HfSnSSe3, 2D sheet, +3% biaxial strain in its plane by GGA-PBE -> calculated band-gap energy 0.32 eV
Cd3ZnTe2Se2 [Amm2, No. 38], -3.6% uniaxial strain along [001], other dimensions held by HSE06@PBE -> calculated band-gap energy 1.31 eV
PbSnO3 (lead metastannate) [R32, No. 155] by GGA-PBEsol -> calculated band-gap energy 1.37 eV; vs observed: PbSnO3 (Fd-3m): band gap = 2.8 eV (powder, UV-vis diffuse reflectance)
ordered HfS1.5Te0.5 [Ima2, No. 46] by HSE06 hybrid DFT -> calculated band-gap energy 0.44 eV
Hf2TiMoO8 [Cm] by r²SCAN+rVV10 (remark: doubtful: the gap is so narrow that the bands may be crossed or inverted) -> calculated band-gap energy 0.02 eV
Ti3ZrNb2N6 [P3m1, No. 156] by r2SCAN meta-GGA -> calculated band-gap energy 0.00 eV
CsRbGa2BrCl5 [Imm2, No. 44] by HSE06@PBE -> calculated band-gap energy 1.86 eV
calcite-type iron carbonate, spins ferromagnetic by LDA+U -> calculated band-gap energy 0.00 eV
ZrSSe [P3m1] by GW (G0W0 from PBE) -> calculated band-gap energy 1.06 eV; vs observed: ZrSSe (P-3m1): band gap = 1.46 eV (single crystal, n-type, approximate)
Bi4Se3Te3 [P2/m] by r²SCAN+D3(BJ) -> calculated band-gap energy 0.41 eV
LiOH (lithium hydroxide) [P4/nmm, No. 129] by GW (G0W0 from PBE) -> calculated band-gap energy 7.48 eV
Pb2ZrSnO6 [R3m, No. 160], -0.75% uniaxial strain along [0001] by GGA-PBE -> calculated band-gap energy 2.95 eV
spinel CdY2Se4 by WC -> calculated band-gap energy 0.54 eV
cubic perovskite rubidium zinc fluoride [Pm-3m, No. 221], +1.5% biaxial strain in the (111) plane, other dimensions held by HSE06@PBE -> calculated band-gap energy 5.93 eV
GaAlO3 [R3c, No. 161], -0.75% biaxial strain in the (10-10) plane by PBE0@PBE -> calculated band-gap energy 6.53 eV; vs observed: GaAlO3 (alloy, R-3c): band gap = 6.45 eV (film, XPS energy-loss onset)
Cd2ZnSSe2 [Cm, No. 8], -1% biaxial strain in the (100) plane by HSE06@PBE (remark: doubtful: the k-mesh, or the interpolation on it, may be too coarse) -> calculated band-gap energy 1.64 eV
HfSSe [P2/m, No. 10], -1.5% biaxial strain in the (100) plane by B3LYP -> calculated band-gap energy 1.47 eV
MnFeNi6 [P4/mmm], -2.4% biaxial strain in the (001) plane by DFT-LDA -> calculated band-gap energy 0.00 eV
Tc2Al [I4/mmm], -2.25% uniaxial strain along [001], other dimensions held by r2SCAN meta-GGA -> calculated band-gap energy 0.00 eV
W10GeSi5 [Fmm2], +3.6% uniaxial strain along [010] by r²SCAN+rVV10 -> calculated band-gap energy 0.00 eV
Ba2GeO4 [Pnma] by vdW-DF-cx -> calculated band-gap energy 4.35 eV
ordered Mg0.5Zn0.5O [Pmn2_1, No. 31], -1% uniaxial strain along [010] by revPBE+D3 -> calculated band-gap energy 2.02 eV; vs observed: Mg0.5Zn0.5O (alloy): band gap = 4.5 eV (film, metastable solid solution)
Pb4As [I4/mmm, No. 139] by GGA-PBE -> calculated band-gap energy 0.00 eV
Ca3ZnO4 [Pm-3m, No. 221] by GW (G0W0 from PBE) -> calculated band-gap energy 2.32 eV
WMo3SeTe7 [P3m1, No. 156] by rev-vdW-DF2 -> calculated band-gap energy 0.46 eV
Ga8Te2Se5S [P3m1, No. 156], -1% uniaxial strain along [11-20] by HSE06@PBE -> calculated band-gap energy 0.95 eV
CaMgFeH6 [F-43m, No. 216] by HSEsol -> calculated band-gap energy 3.92 eV
PtNiAl4 [I422, No. 97] by GGA-PBE -> calculated band-gap energy 0.00 eV
GaB3N2As2 [Pmm2, No. 25], at 2 GPa by PBE0@PBE -> calculated band-gap energy 1.59 eV
MgCdZnO3 [P3m1, No. 156], +2% biaxial strain in the (11-20) plane, other dimensions held by HSE06@PBE -> calculated band-gap energy 2.47 eV
Bi (bismuth) [Fm-3m, No. 225] by RPBE -> calculated band-gap energy 0.00 eV; vs observed: Bi (phase not stated): band gap = 0.8 eV (monolayer, planar honeycomb bonded to SiC(0001), topologically nontrivial gap)
Th2GaH4 [I4/mcm, No. 140] by r²SCAN+SOC -> calculated band-gap energy 0.00 eV